PBE+D3(BJ) run on ordered WSe1.5Te0.5 in No. 156, +2% (0001) biaxial strain finished: lattice constant a = 3.400 Å, lattice constant c = 12.93 Å, density = 9.396 g/cm³, mean distance to the nearest neighbour = 2.583 Å, shortest distance from Se to its first shell of neighbours = 2.550 Å, longest distance from Se to its first shell of neighbours = 2.561 Å
r2SCAN run on SiTa in No. 65 finished: volume = 15.6 Å³/atom
PBEsol run on cubic perovskite O3PbSn in No. 221, at a pressure of 7.5 GPa finished: theoretical band gap = 2.04 eV; vs experimental value: O3PbSn (Fd-3m) at ambient pressure: band gap 2.8 eV (powder, UV-vis diffuse reflectance)
PBEsol run on HfO8Ti2W in No. 21 finished: volume = 12.4 Å³/atom
PBE run on orthorhombic GeS in No. 62 (remark: doubtful: it includes the strain energy of another functional's geometry) finished: energy relative to the rocksalt structure = -56.63 meV/atom
EAM (force field) run on AgAl2Cu4Ni in No. 160 finished: elastic constant C11 = 166.4 GPa, elastic constant C12 = 92.61 GPa, elastic constant C13 = 71.32 GPa, elastic constant C33 = 180.6 GPa, elastic constant C44 = 15.40 GPa
PW91 run on ordered Cd0.2Mg0.8Se in No. 119 finished: theoretical smallest direct gap = 1.913 eV
PBE run on Ga5Mn6Si2 in No. 189 finished: volume = 15.3 Å³/atom
PBE+D3(BJ) run on HgMg2Te3 in No. 156 finished: hole mass (harmonic mean over directions) = 0.179 m_e
PBE+U run on Fe3Na4O6 in No. 12 finished: lattice constant a = 8.023 Å, lattice constant b = 5.859 Å, lattice constant c = 8.117 Å, β of the conventional cell = 91.60 °
PBE run on Rb2KCrF6 in Fm-3m, on the lattice of Rb2AgCrF6 finished: bulk modulus = 52 GPa
PBEsol+D3(BJ) run on wurtzite AlAs in No. 186 finished: volume = 22.3 Å³/atom; vs experimental value: AlAs (F-43m): volume 22.67 Å³/atom (diffraction)
LDA run on GeSb4SnTe8 in No. 166 finished: volume = 30.5 Å³/atom
MACE-MPA-0 (machine-learned potential) run on BrCl2Li3 in No. 187 (remark: doubtful: the cell is unstable against strain in DFT) finished: elastic constant C11 = 59.48 GPa, elastic constant C12 = 29.89 GPa, elastic constant C13 = 9.05 GPa, elastic constant C33 = 82.42 GPa, elastic constant C44 = -272.9 GPa
HSE06@PBE run on ordered SnS0.5Se0.5 in No. 38, at a pressure of 0.5 GPa finished: theoretical band gap = 0.81 eV
HSE06 run on AlN6Sc4Y in No. 6 finished: theoretical smallest direct gap = 1.161 eV
PBEsol run on InLaPt4 in No. 216, (001) in-plane biaxial strain of +1%, no out-of-plane cell relaxation finished: mean distance to the nearest neighbour = 2.855 Å, shortest distance from Pt to its first shell of neighbours = 2.697 Å, longest distance from Pt to its first shell of neighbours = 2.739 Å
PBEsol run on ordered ZnSe0.4Te0.6 in No. 160, -2.4% (0001) biaxial strain finished: lattice constant a = 4.077 Å, lattice constant c = 51.83 Å, density = 5.793 g/cm³, mean distance to the nearest neighbour = 2.505 Å, shortest distance from Te to its first shell of neighbours = 2.563 Å, longest distance from Te to its first shell of neighbours = 2.622 Å
PBEsol run on AlGa2N5Y2 in No. 119 finished: hole mass (harmonic mean over directions) = 2.685 m_e
r2SCAN+D3(BJ) run on S in No. 154 finished: mean electron effective mass = 0.64 m_e
PET-MAD-S 1.6 (machine-learned potential) run on rutile GeO2, +1% (001) biaxial strain finished: energy relative to the unstrained cell = 2.134 meV/atom, mean in-plane stress, positive in tension = 3.584 GPa
HSE06@PBE run on Nb2O5 in No. 10 finished: theoretical smallest direct gap = 4.324 eV; vs experimental value: Nb2O5 (orthorhombic, Pbam): band gap 3.5 eV
HSE06@PBE run on Al3GaMg2O8 in No. 12, -2.4% (100) biaxial strain finished: theoretical band gap = 5.76 eV
PBE run on N2OTi2 in No. 9, -1.2% (001) biaxial strain finished: volume = 10.5 Å³/atom
vdW-DF-C09 run on Bi3Sr4 in No. 220 (remark: doubtful: the average over energy may be far from the value at the Fermi level itself, and can even change the other way) finished: density of states within about 0.4 eV of the Fermi level = 0.532 states/eV per atom
MACE-MPA-0 (machine-learned potential) run on La2Ru6InSi3 in Pmm2 (remark: doubtful: it relaxed to a cell whose proportions differ from the given one's by over 8%) finished: bulk modulus = 132 GPa
PBE+U run on F5MnTl in No. 62 finished: volume = 16.3 Å³/atom
PBE+U run on NaO6V2Y in No. 31 finished: net magnetic moment = 0.00 μB/atom
r2SCAN run on HfNb3O8 in No. 47, -0.8% (001) biaxial strain finished: lattice constant a = 2.997 Å, lattice constant b = 6.810 Å, lattice constant c = 6.968 Å, density = 6.834 g/cm³, mean distance to the nearest neighbour = 2.020 Å, shortest distance from Hf to its first shell of neighbours = 2.041 Å
PBEsol run on anti-NiAs-type NNb finished: density = 8.403 g/cm³, mean distance to the nearest neighbour = 2.215 Å, lattice constant a = 2.900 Å, lattice constant c = 5.802 Å, mean distance from the Nb site to its 6 nearest neighbours = 2.215 Å; vs experimental value: a = 2.968, c = 5.535 Å (δ', anti-NiAs type, nominal formula, NbNx); NNb (δ, cubic, B1 (rock-salt), Fm-3m): density 8.47 g/cm³ (calculated from X-ray lattice constants)
PBEsol run on Ag7Cd in Cmmm, +2% biaxial strain in the (010) plane finished: longest distance from Ag to its first shell of neighbours = 2.972 Å, strain normal to the (010) plane = -2.939 %
PBE run on CCa2Si3 in No. 155, -2.4% strain applied along the [1-100] axis finished: volume = 17.8 Å³/atom